Simulation summary

compound  space group  lab value  functional  average volume per atom [Å3/atom]
K3YBi2Te6  C2/m  -  r2SCAN+rVV10  36.0
CuRu2O6  C2  -  r2SCAN+U  10.1
ScVGe  I4/mmm  -  r²SCAN  17.7
Ca3Ti2Si3O12 garnet  -  -  r2SCAN+U  11.3
Ta9O21(AsO4)  I-4  -  r²SCAN  13.5
Au5In2  C2/m  -  r²SCAN  19.5
La12MgNi6  Im-3  -  r²SCAN  28.4
LaGaAl2  Ama2  -  r²SCAN  22.1
Ni2InGe  P21/m  -  r²SCAN  15.2
Sr2ZnPoO6  C2/m  -  r²SCAN  13.4
ZnIr2Se4  Fd-3m  -  r²SCAN  20.7
C4H7N7O4  P-1  volume 9.74 Å³/atom (173 K, diffraction)  r2SCAN+rVV10  9.1
Ca2Zn3Al  P6_3/mmc  -  r²SCAN  19.9
RhPd2Pt  P4/mmm  -  r²SCAN  14.8
Fe2RhPd2  C2/m  -  r²SCAN  13.8
Cs4Ag3CaF12  Im-3m  -  r²SCAN  17.7
SrPtGeO5  C2/c  -  r²SCAN  12.9
CsPr(SeO4)2  P-3  -  r²SCAN  20.3
NpS2  Fm-3m  -  r²SCAN  22.8
Ca3Ni3In  Cmcm  -  r²SCAN  21.1
LaNiAgSn2  P4/nmm  -  r²SCAN  22.1
PdPtCuAg  R3m  -  r²SCAN  14.8
Hf6CoIn2  P-62m  -  r²SCAN  20.8
La3Pt7Ga4  C2/m  -  r²SCAN  19.3
SrCa3Mg8  R3m  -  r²SCAN  29.1
Li2MgPt2Si2  R-3m  -  r²SCAN  15.1
Cs3Ac(AsO4)2  P-3m1  -  r²SCAN  20.9
RbSrTmBr6  P-31c  -  r2SCAN+rVV10  38.2
CaMg6Zn6  P6/mmm  -  r²SCAN  18.6
La2AuSi2  C2/m  -  r²SCAN  24.4
Ca2LaMg2In2  R-3m  -  r²SCAN  29.8
Au  R-3m  Au (Fm-3m): volume 16.96 Å³/atom (diffraction)  r²SCAN  17.6